Computed values

GaIn2 [P-3m1] | DFT-PBEsol | lowest optical phonon frequency at Γ (imaginary shown as negative) 22.11 cm-1
L10 NiFe [P4/mmm], +1% biaxial strain in the (001) plane | DFT-PBE | average volume per atom 12 A^3/atom; vs measured: unstrained NiFe (P4/mmm): volume 11.49 Å³/atom (diffraction)
GaIn₃Sb₄ [Cm, #8] | PET-OMat-S (machine-learned potential) | formation enthalpy -0.1 eV/atom
AuPd4In3 [P-6m2] | DFT (r2SCAN) (remark: doubtful) | density of states within about 0.2 eV of the Fermi energy 0.551 states/eV per atom
Li₅Ca [P6/mmm, #191] | SevenNet-0 (machine-learned potential) | formation enthalpy 0.0 eV/atom
Rh₃Ir [P6̄m2, #187] | SevenNet-l3i5 (machine-learned potential) | average volume per atom 14 A^3/atom
Ag2H2OS [Pm] | DFT-PBE | Ag-site bond distance averaged over the first neighbor shell 2.364 Å
Ni₇PdGe₄Si₄ [Pm, #6], +0.75% isotropic strain within the (001) plane | DFT-PBE | calculated band gap E_g 0.0 eV
InAuO [Cmme] | BLYP (remark: doubtful: it includes the strain energy of another functional's geometry) | formation enthalpy -0.5 eV/atom
Ti₂Ni [Fm3̄m, #225], fixed NiCu₂ cell | DFT-PBEsol (remark: without LO-TO splitting) | top zone-centre optical mode 340 cm-1
Pt₄GeSi₃ [Pm, #6] | SCAN | calculated band gap E_g 0.0 eV
Hf2Sn2S7Se [Cm], -2% biaxial strain in the (001) plane | SevenNet-0 (machine-learned potential) | strain energy E_s 4.944 meV atom⁻¹ | direction-averaged in-plane stress σ_ip (positive for tension) -1.692 GPa
Fe [Fm3̄m, #225] | DFT-PBEsol | elastic stiffness constant C44 262.2 GPa | v_t (polycrystal) 4.561 km/s | elastic-constant Debye temperature T_D 696.0 K; vs measured: Fe (Im-3m): transverse speed of sound 3240 m/s (298 K, Armco iron), Debye temperature 453 K (calorimetric, fit to whole heat capacity curve)
Hg₂CdS₃ [Cm, #8] | DFT-PBEsol | distance from sulfur to the closest atom in its first coordination shell 2.529 Å | largest S–ligand distance in the first coordination shell 2.551 Å
Al₂YLaO₆ [P4/mmm, #123], applied [110]–[001] shear of +1.5% | HSE06@PBE | calculated band gap E_g 4.8 eV
ZrHf₂S₆ [R3̄, #148], -1% isotropic strain within the (0001) plane | GW (G0W0@PBE) | calculated E_g^dir 2.203 eV
NdCoPb4 [Cmcm] | DFT-PBE | length of lattice vector a 4.561 Å | unit cell dimension b 19.49 Å | c 7.205 Å
Sc₆Se₂Te₇ [C2/m, #12] | DFT (LDA) | calculated band gap E_g 0.6 eV
Mo3ReS8 [P-6m2], +1.6% biaxial strain in the (0001) plane | optB88-vdW | calculated band gap E_g 0.0 eV
rock-salt SnSe [Fm-3m], -0.75% uniaxial strain along [001] | DFT (r2SCAN) | strain energy E_s 0.661 meV atom⁻¹ | tension-positive uniaxial stress -1.050 GPa
MoWSe₄, isolated sheet | GFN1-xTB (tight binding) | mean in-plane stiffness (2D Young's modulus) 90.14 N/m
VTiO₄ [I4̄m2, #119] | DFT-PBE | average volume per atom 11 A^3/atom
PbCsClBr₂ [P4/mmm, #123], under 2 GPa | hybrid DFT (HSE06) | calculated E_g^dir 2.213 eV; vs measured: PbCsClBr2 (alloy, Pnma) at ambient pressure: band gap 2.59 eV
Sn₃TaSe₈ [P2/m, #10], +1% isotropic strain within the (010) plane | r2SCAN+rVV10 | density of states within about 0.4 eV of the Fermi energy 0.174 states/eV per atom